PBEsol gives Sc<sub>2</sub>ZrIn (Pmm2) a Poisson's ratio (Hill) of 0.270, a polycrystalline longitudinal sound velocity of 4.888 km/s, an aggregate shear-wave velocity V<sub>S</sub> of 2.744 km/s and a θ<sub>D</sub>^el of 323.1 K.
optB88-vdW predicts that Y<sub>2</sub>InAl (Amm2) (remark: doubtful: it includes the strain energy of another functional's geometry) has a formation energy from the elements of -0.48 eV/atom.
rSCAN gives triclinic V₂Cs₂TeSSe₄ (P1) a theoretical energy band gap of 0.00 eV.
PBEsol+DMFT predicts that V<sub>3</sub>Mo<sub>3</sub>Au<sub>2</sub> (R32) (in the V<sub>3</sub>Mo<sub>3</sub>Ni<sub>2</sub> lattice) has a highest long-lived on-site d-electron moment in the paramagnetic (PM) phase of 0.363 μB, a largest unscreened (instantaneous) d-shell local moment of 1.877 μB and a m*/m<sub>band</sub> of 1.312.
PBEsol predicts that NiMoO<sub>3</sub> (R-3) has a N(E) within ~0.2 eV of E<sub>F</sub> of 0.369 states/eV per atom, a spin polarization near the Fermi level of 31.52 % and a maximum local spin moment of 1.087 μB.
HSE06 predicts that Hf<sub>3</sub>NbCN<sub>2</sub> (I4mm) has a N(E) within ~0.2 eV of E<sub>F</sub> of 0.295 states/eV per atom.
HSE06 predicts that Li<sub>5</sub>NI<sub>2</sub> (Immm) (remark: doubtful: it includes the strain energy of another functional's geometry) has a formation energy from the elements of -0.93 eV/atom.
HSE06 gives Ca<sub>3</sub>In<sub>2</sub>O<sub>6</sub> (I4/mmm) (at 6 GPa) a theoretical energy band gap of 2.48 eV.
optB88-vdW predicts that Pt<sub>4</sub>Se<sub>3</sub>S<sub>5</sub> (Pm) (remark: doubtful: the gap is so narrow that the bands may be inverted) has a hole effective mass (harmonic mean over directions) of 0.893 m_0.
M06-2X predicts that Sr<sub>2</sub>TiGeO<sub>6</sub> (Fm-3m) has a theoretical lowest direct bandgap of 8.048 eV.
PBEsol gives Cs<sub>2</sub>PdH<sub>6</sub> (Fm-3m) a G<sub>VRH</sub> of 5.52 GPa, a VRH-averaged elastic modulus E of 14.56 GPa, an elastic modulus C<sub>11</sub> of 20.68 GPa, an elastic modulus C<sub>12</sub> of 9.70 GPa and an elastic modulus C<sub>44</sub> of 5.55 GPa.
AM05 gives In<sub>4</sub>Sb<sub>3</sub>Bi (P-43m) a volume of 35.8 Å³ per atom.
r2SCAN gives Y3Au2Si (P4/mmm) (on the lattice of Y3Au2Ga) a product of resistivity and electron mean free path along the c direction of 25.09 10⁻¹⁶ Ω m².
rMS-RPBEl predicts that SiO<sub>2</sub> (Ibam) has a volume of 14.4 Å³ per atom. Experiment gives SiO2 (P3221) a volume of 12.58 Å³/atom (298 K, diffraction).
PBEsol gives MgF2 (Pa-3) (at 8 GPa) a lowest Γ-point phonon frequency excluding acoustic modes (imaginary reported as negative) of 109.4 cm-1, an isotropic average of the lattice thermal conductivity tensor at 300 K of 12.15 W/m-K and a Tr(κ<sub>L</sub>)/3 at 300 K with zero isotopic mass variance of 12.27 W/m-K. Experimentally, MgF2 (P42/mnm) at ambient pressure has a thermal conductivity of 15 W/(m K) (293 K).
PBEsol predicts that Rb<sub>2</sub>NaIrCl<sub>6</sub> (I4/m) has a formation energy from the elements of -1.42 eV/atom.
PBEsol gives BaSr2MgAg2 (I4mm) a polycrystalline longitudinal sound velocity of 3.006 km/s, an aggregate shear-wave velocity V<sub>S</sub> of 1.643 km/s and a θ<sub>D</sub>^el of 172.3 K.
PET-OMat-S (machine-learned potential) gives ZrTiNb<sub>2</sub>N<sub>2</sub> (Pm) a bulk modulus B of 198 GPa.
HSE06 predicts that Sc<sub>2</sub>TiZn (P4/mmm) has a N(E) within ~0.2 eV of E<sub>F</sub> of 0.554 states/eV per atom, a mean Fermi speed of 3.275 10⁵ m/s, a G<sub>VRH</sub> of 55.20 GPa, a VRH-averaged elastic modulus E of 134.3 GPa, an elastic modulus C<sub>11</sub> of 142.9 GPa and an elastic modulus C<sub>12</sub> of 29.20 GPa.
vdW-DF-cx predicts that HgPb<sub>2</sub>I<sub>3</sub>Cl (Cm) has a theoretical energy band gap of 2.06 eV.
HSE06 gives Na2CsNbO4 (I-42m) (-3% biaxial strain in the (001) plane) a theoretical lowest direct bandgap of 5.414 eV, a strain energy per atom of 8.644 meV per atom and an average in-plane stress (tensile positive) of -2.533 GPa.
WC gives In4Al2AsPSb4 (C2) a volume of 30.4 Å³ per atom.
PBEsol predicts that LuScSi2O7 (C2) has a static ε<sub>r</sub> of 9.9.
AFQMC gives KNaH<sub>4</sub>N<sub>2</sub> (Pm) a cohesive energy of the solid of 3.018 eV/atom.